Simulation summary

1. I₂Mo₃Se₂ [#1]: r²SCAN ρ 6.62 g/cm3, E_hull (compound itself excluded from the hull) 18 meV atom⁻¹, cohesive energy of the solid 4.00 eV atom⁻¹
2. palladium beryllium boride (Pd₂Be₅B) [#160]: r²SCAN magnetic moment 0.00 μB/atom
3. sodium gold oxide (Na₃AuO₂) [#12]: r²SCAN volume 18.2 A^3/atom [expt.: Na3AuO2 (P42/mnm): volume = 17.97 Å³/atom (diffraction)]
4. cesium silver telluride (Cs₃AgTe₂) [#167]: HSE06 calculated smallest valence-to-conduction band separation at the same k-point 2.71 eV
5. As₁₂B₄₈S₈Si₇ [#5]: a learned potential, on a structure that the potential relaxed and DFT didn't volume of the MLFF-optimized structure without DFT optimization 12.64 A^3/atom, E_f (MLIP energy and geometry, not DFT-relaxed) -0.226 eV atom⁻¹, MLP-predicted formation energy with respect to competing phases for a structure relaxed by the MLP only, without DFT 64 meV atom⁻¹
6. europium iridium silicide (EuIrSi₂) [#63]: r²SCAN formation energy from the elements -0.86 eV atom⁻¹
7. MnO₇P₂ [#176]: r2SCAN+U volume 12.2 A^3/atom
8. alpha-GeSe [#62]: HSE06 calculated smallest valence-to-conduction band separation at the same k-point 0.37 eV [expt.: smallest direct gap = 1.21 eV (orthorhombic layered, 300 K, photoreflectance)]
9. lanthanum copper arsenide (La₃Cu₃As₄) [#12]: r²SCAN magnetic moment 0.00 μB/atom
10. Li2PbO2 [Imm2]: HSE06+D3 formation energy from the elements -1.56 eV atom⁻¹
11. strontium ruthenium rhodium silicide (SrRuRhSi₂) [#119]: r²SCAN calculated electronic band gap 0.00 eV
12. TiNF [Imma]: HSE06 formation energy from the elements -2.25 eV atom⁻¹
13. thallium mercury oxide (Tl₂HgO₂) [#58]: HSE06 calculated smallest valence-to-conduction band separation at the same k-point 1.32 eV
14. thallium bismuth chloride (TlBi₂Cl₇) [#63]: PBE formation energy from the elements -1.02 eV atom⁻¹
15. LiPd2GaO6 [C2/c]: r²SCAN ρ 5.47 g/cm3, cohesive energy of the solid 4.11 eV atom⁻¹
16. Hf2Ta4B13 [Cmmm], no spin: r²SCAN formation energy from the elements -0.71 eV atom⁻¹
17. BiSc3O4Cl4 [Cmm2]: r2SCAN+rVV10 formation energy from the elements -2.79 eV atom⁻¹
18. Lu2CSe [P63/mmc]: r2SCAN+rVV10 formation energy from the elements -1.43 eV atom⁻¹
19. tetragonal BiBrO [#129]: r2SCANh volume 21.8 A^3/atom [expt.: volume = 20.64 Å³/atom (diffraction)]
20. FLuTe [#63]: HSE06 calculated smallest valence-to-conduction band separation at the same k-point 2.75 eV
21. alpha-B₃BiO₆ [#5]: r²SCAN volume 11.3 A^3/atom [expt.: volume = 11.13 Å³/atom (diffraction)]
22. EuZr(BO3)2 [R-3]: r²SCAN formation energy from the elements -3.14 eV atom⁻¹
23. CoH₂O₂ [#12]: r2SCAN+U formation energy from the elements -1.16 eV atom⁻¹ [expt.: CoH2O2 (hexagonal, P-3m1): formation enthalpy = -548.9 kJ/mol (298 K)]
24. Sc8Pt3B6 [Cmmm]: r²SCAN max. atomic moment 0.39 μB, magnetization 0.00 T, absolute value of the spin polarization at E_F 0.0 %, energy of the lowest non-ferromagnetic order relative to the ferromagnetic state -4 meV per magnetic atom
25. potassium niobium vanadium oxide (K₁₀Nb₁₀V₆O₄₅) [#164]: r2SCAN+rVV10 calculated electronic band gap 2.05 eV
26. gadolinium palladium phosphide (Gd₃Pd₇P₄) [#12]: r²SCAN formation energy from the elements -1.04 eV atom⁻¹
27. Ba2CrF6 [P-1]: r2SCAN+U max. atomic moment 3.10 μB, magnetization 0.00 T, energy of the lowest non-ferromagnetic order relative to the ferromagnetic state -1 meV per magnetic atom
28. MoSBr [F-43m]: HSE06 calculated smallest valence-to-conduction band separation at the same k-point 1.87 eV
29. KLi2TlCl4 [I422]: r2SCAN+rVV10 ρ 3.61 g/cm3, cohesive energy of the solid 3.36 eV atom⁻¹
30. Cs2MnFeCl6 [P-3m1]: r2SCAN+rVV10 volume 26.8 A^3/atom
31. lithium iron sulfide (Li₂FeS₂) [#156]: r2SCAN+rVV10 ρ 2.78 g/cm3, E_hull (compound itself excluded from the hull) 64 meV atom⁻¹, cohesive energy of the solid 3.92 eV atom⁻¹
32. CaCdBrF3 [R3m]: HSE06 calculated smallest valence-to-conduction band separation at the same k-point 4.40 eV